DFT results

According to PBEsol, Cs2MgSnTe4 (space group I-42m) has a cell volume per atom of 37.9 Å^3/atom.

At the r²SCAN level, Ti2TaNi (space group P4/mmm) shows a cell volume per atom of 15.5 Å^3/atom.

At the r²SCAN+D3(BJ) level, Ti3Se5Te (space group P31m) shows a cell volume per atom of 22.8 Å^3/atom.

According to PBEsol, monoclinic SrMgZnAuGa2 (space group C2/m, No. 12) has a cell volume per atom of 20.7 Å^3/atom.

According to SevenNet-0 (machine-learned potential), tetragonal TiPd3Zn4 (space group P4/mmm, No. 123) has a cell volume per atom of 14.8 Å^3/atom.

At the SevenNet-l3i5 (machine-learned potential) level, Ti2NbAl3 (space group P-3m1) shows a cell volume per atom of 16.4 Å^3/atom.

At the PBEsol level, orthorhombic TlSbO4 (space group Cmmm, No. 65) shows a cell volume per atom of 13.3 Å^3/atom.

According to r²SCAN, Y3Cu3AlIn2 (space group Amm2) has a cell volume per atom of 20.3 Å^3/atom.

According to HSE06, Cd2Zn4STe5 (space group Cm) has a cell volume per atom of 29.3 Å^3/atom.

According to PBEsol, rhombohedral Ga4AlAs4Sb (space group R3m, No. 160) has a cell volume per atom of 23.9 Å^3/atom.

According to HSE06, hexagonal YbAgGe (space group P-62m, No. 189) has a cell volume per atom of 21.7 Å^3/atom. Measurements on it find a volume of 19.81 Å³/atom (diffraction).

At the EAM (force field) level, monoclinic PdPtNi3 (space group Pm, No. 6) shows a cell volume per atom of 12.4 Å^3/atom.